MoNbS3Se in P-6m2 by SCAN → computed energy gap 0.00 eV
MoWS2Se2 in P-6m2, +0.75% biaxial strain in the (0001) plane by PBE0@PBE → computed energy gap 1.90 eV; vs lab value: MoWS2Se2 (alloy, P63/mmc): optical gap 1.74 eV (nanostructure, UV-Vis absorbance)
CaGa₂As₂ in P2₁/c by DFT-PBEsol → formation energy from the elements -0.56 eV atom⁻¹
Al₈AsPSb₆ in Amm2 by DFT (LDA) → conduction-band effective mass 0.16 m_e
RuPd2Co3Si3 in Amm2 by DFT-PBEsol → net magnetic moment μ 0.23 μB/atom
Pd₂Ni₂GeSi in P6̄m2 by PET-OMat-S (machine-learned potential) → mean atomic volume 13.3 Å³ per atom
Al₂CS in R3m, +1% axial strain in the [11̄00] direction by DFT-PBE → unit-cell parameter a 3.484 Å, c 18.20 Å, ρ 2.570 g cm⁻³, mean NN distance 2.048 Å, minimum first-shell distance around S 2.326 Å, distance from S to its farthest first-shell neighbor 2.610 Å
Mo₄Se₇S, ultrathin sheet by DFT-PBEsol (remark: doubtful) → CBM depth below vacuum 3.77 eV
hexagonal CdTe in P6₃mc, under biaxial strain of +1.6% in the (0001) plane, other dimensions fixed by r2SCAN+rVV10 → strain energy 4.506 meV atom⁻¹, mean biaxial stress (tension positive) 1.437 GPa
MgPb₂S₃ in Pmn2₁ by DFT (LDA) → conduction-band effective mass 0.22 m_e
PbSi₄C₄Sn in P3m1 by PET-MAD-S 1.6 (machine-learned potential) → isotropic shear modulus μ (Hill approximation) 32.78 GPa, Young's modulus (Voigt–Reuss–Hill average) 86.86 GPa, elastic constant C11 272.3 GPa, elastic constant C12 78.60 GPa, elastic constant C13 14.83 GPa, elastic constant C33 98.70 GPa
TaVMoO₈ in P1, P1-ordered, unlike-pair fraction 100% by DFT (LDA) (remark: doubtful: the cell's symmetry or starting geometry may have kept it from a lower structure) → conduction-band effective mass 0.76 m_e
Li₈PbO₆ in R3̄ by DFT-PBEsol (remark: without LO-TO splitting) → ω_max(Γ) 610 cm^-1
CrMoN₂ in P3̄m1 by SevenNet-l3i5 (machine-learned potential) (remark: without LO-TO splitting) → ω_max(Γ) 641 cm^-1
Nb₂O₅ in Pmmn, +1.5% equibiaxial strain in (010) by DFT (r2SCAN) → unit-cell parameter a 3.878 Å, cell length b 12.78 Å, c 4.029 Å, ρ 4.422 g cm⁻³, mean NN distance 1.858 Å, minimum first-shell distance around O 1.771 Å; vs lab value: unstrained Nb2O5 (phase not stated): density 4.6 g/cm³ (given as specific gravity)
Ta₅NbN₆ in Cm by DFT (r2SCAN) → minimum first-shell distance around Ta 2.040 Å, distance from Ta to its farthest first-shell neighbor 2.171 Å